In the lab, unstrained Cu (Fm-3m) shows a plasma energy of 9.3 eV (optical constants) and a plasma energy of 8.8 eV (Drude fit to optical data). fcc Cu ((001) biaxial strain, ε = -1.5%) was studied in PBE, where its average DOS within approximately ±0.2 eV of the Fermi level equals 0.302 states/eV per atom, its Fermi-surface average of vF equals 10.94 10⁵ m/s, its direction-averaged Drude plasma frequency equals 8.968 eV, its in-plane Drude plasma frequency equals 8.953 eV, its bare c-axis plasma frequency ωp,c equals 8.997 eV and its orientation-averaged ρλ product equals 6.711 10⁻¹⁶ Ω m².

cubic Mg3BPb (Pm-3m, No. 221) was studied in r2SCAN, where its average DOS within approximately ±0.2 eV of the Fermi level equals 0.481 states/eV per atom.

Within PBE, cubic NaAg2 (Fd-3m, No. 227) ((001) biaxial strain, ε = +1.5%) is found to have an average DOS within approximately ±0.2 eV of the Fermi level of 0.275 states/eV per atom, a strain-induced change in total energy of 2.046 meV/atom and a half-trace of the in-plane stress tensor (compression negative) of 0.983 GPa.

rock-salt HfC was studied in PBE, where its average DOS within approximately ±0.2 eV of the Fermi level equals 0.140 states/eV per atom.

body-centered cubic Sn was studied in PBEsol, where its average DOS within approximately ±0.2 eV of the Fermi level equals 0.572 states/eV per atom, its Fermi-surface average of vF equals 14.93 10⁵ m/s and its ΔE vs. the cubic diamond phase equals 3.55 meV/atom.

Within PBEsol, L12 Ni3Ge (lattice fixed to that of Ni3Si) (remark: doubtful: the average over energy may be far from the value at the Fermi level itself, and can even change the other way) is found to have an average DOS within approximately ±0.2 eV of the Fermi level of 0.545 states/eV per atom and a Fermi-surface average of vF of 1.519 10⁵ m/s.

Within WC, CaF2-type PtAl2 ((110) biaxial strain, ε = +1.6%) is found to have an average DOS within approximately ±0.2 eV of the Fermi level of 0.395 states/eV per atom and a Fermi-surface average of vF of 9.789 10⁵ m/s.

Within r2SCAN, hexagonal Nb2CSi (P-6m2, No. 187) is found to have an average DOS within approximately ±0.2 eV of the Fermi level of 0.391 states/eV per atom, a Fermi-surface average of vF of 3.115 10⁵ m/s, a Voigt–Reuss–Hill shear modulus of 73.37 GPa, a Young's modulus E in the Hill approximation of 197.1 GPa, a C11 of 272.6 GPa and a C12 of 218.1 GPa.

Within LDA, ZnSe (P63/mmc) (remark: doubtful) is found to have an average DOS within approximately ±0.2 eV of the Fermi level of 0.113 states/eV per atom.

Within PBEsol, Heusler HfCu2Al is found to have an average DOS within approximately ±0.2 eV of the Fermi level of 0.300 states/eV per atom, a Fermi-surface average of vF of 7.683 10⁵ m/s, a Voigt–Reuss–Hill shear modulus of 55.10 GPa, a Young's modulus E in the Hill approximation of 146.9 GPa, a C11 of 192.6 GPa and a C12 of 123.9 GPa.

Within r2SCAN, D022 NbGa3 (lattice fixed to that of NbAl3) is found to have an average DOS within approximately ±0.2 eV of the Fermi level of 0.136 states/eV per atom, a direction-averaged Drude plasma frequency of 2.136 eV, an in-plane Drude plasma frequency of 2.125 eV, a bare c-axis plasma frequency ωp,c of 2.157 eV, an orientation-averaged ρλ product of 51.10 10⁻¹⁶ Ω m² and a basal-plane resistivity scaling figure of merit (ρ0λ) of 56.45 10⁻¹⁶ Ω m².

Measurements on unstrained Nb (Im-3m) find a plasma energy of 7.21 eV (from infrared Drude fit, optical) and a product of resistivity and mean free path of 3.72 10⁻¹⁶ Ω m² (the material constant of Mayadas et al.). Within r2SCAN, body-centered cubic Nb (uniaxial strain ∥ [110]: -3%) is found to have an average DOS within approximately ±0.2 eV of the Fermi level of 1.425 states/eV per atom, a Fermi-surface average of vF of 5.842 10⁵ m/s, a direction-averaged Drude plasma frequency of 9.251 eV, an orientation-averaged ρλ product of 3.969 10⁻¹⁶ Ω m² and a σ_uniaxial (tensile > 0) of -0.993 GPa.